First-principles data

We ran PBE+D3(BJ) on MgSiN2 in R3m, No. 160 and found that its electron effective mass is 0.28 m₀.
We ran DFT-PBEsol on Li4C2PN3 in Amm2 (-1.2% uniaxial strain along [001]) and found that its atomic volume is 14 Å^3/atom.
When TaWSe3Te in P3m1, No. 156 is calculated with PBE+D3(BJ), the atomic volume is 22 Å^3/atom.
When Ag2NaBN2 in I4/mmm, No. 139 is calculated with PET-OMat-S (machine-learned potential) (remark: without LO-TO splitting), the maximum zone-center phonon frequency (no LO-TO splitting) is 1648 cm-1.
We ran LAK on westerveldite (FeAs) ((100)-plane biaxial strain: +0.75%) and found that its net magnetization is 0.0 Bohr magnetons per atom.
When Re2W2SSe7 in P3m1, No. 156 is calculated with rev-vdW-DF2, the atomic volume is 20 Å^3/atom.
We ran DFT-PBEsol on vacancy-ordered double perovskite HfCs2I6 ((110)-plane biaxial strain: +1%) and found that its elastic strain energy is 0.579 meV per atom and its ⟨σ_∥⟩ (tension positive) is 0.211 GPa.
When CrHf4CN4 in R3m, No. 160 is calculated with DFT-PBEsol, the atomic volume is 11 Å^3/atom.
We ran GFN1-xTB (tight binding) on Pt in Im-3m, No. 229 and found that its atomic volume is 17 Å^3/atom. Measurements on Pt (Fm-3m) find a volume of 15.08 Å³/atom (diffraction).
When CrNb2Hf2C5 in R3m, No. 160 is calculated with SevenNet-l3i5 (machine-learned potential), the enthalpy of formation is -0.6 eV per atom.
When MoW2 in P-3m1, No. 164 is calculated with PET-OMat-S (machine-learned potential), the lowest optical phonon frequency at Γ (imaginary shown as negative) is 159.1 cm-1.
When In3GaP4 in R3m is calculated with WC, the calculated band gap is 0.5 eV. Measurements on In0.75Ga0.25P (P63mc) find a band gap of 1.6 eV (nanostructure, 10 K, photoluminescence assigned to band-to-band emission).
We ran DFT-PBEsol on spinel In2CdO4 in Fd-3m, No. 227 and found that its atomic volume is 14 Å^3/atom. Experimentally, In2CdO4 (Fd-3m) has a volume of 13.75 Å³/atom (diffraction).
When Ni2CoHfSi4 in Pm, No. 6 is calculated with DFT-PBEsol, the a is 5.252 angstrom, the lattice constant b is 3.658 angstrom, the unit cell dimension c is 5.469 angstrom, the D_calc is 7.549 g/cm³, the avg. NN distance r_NN is 2.319 angstrom and the lattice parameter β (conventional cell) is 102.0 °.
We ran MS2 on GaCuCl4 in Cmmm, No. 65 (P = 4 GPa) and found that its calculated band gap is 0.5 eV.
When Ge3C in P-4m2 is calculated with GFN1-xTB (tight binding), the bulk modulus B_0 is 96 GPa.
We ran GW (G0W0 from PBE) on Si2N2O in Cmc21 (+3.6% biaxial strain in the (010) plane) and found that its calculated band gap is 6.4 eV.
When AlInZn3O6 in R3m, No. 160 (-1% uniaxial deformation along [0001]) is calculated with HSE06+D3(BJ), the calculated band gap is 3.1 eV.
We ran DFT-PBE on SnCdRb2IBr5 in Pmmm, No. 47 and found that its average DOS within approximately ±0.2 eV of the Fermi level is 0.033 states/eV per atom.
When Ba3MgNb2O9 in P-3m1 (at 5 GPa) is calculated with GLLB-SC, the calculated E_g^dir is 5.401 eV.
We ran PW91 on GaScN2 in P3m1, No. 156 and found that its atomic volume is 13 Å^3/atom.
When AlCl3 in C2/m, No. 12 ((001)-plane biaxial strain: -0.75%) is calculated with PBE+D3(BJ), the calculated E_g^dir is 5.222 eV.
When Zn3MgS2Te2 in P3m1, No. 156 is calculated with PBE+D3(BJ), the enthalpy of formation is -0.7 eV per atom.
We ran DFT-PBEsol on CrThSe3 in Cmcm, No. 63 and found that its atomic volume is 22 Å^3/atom.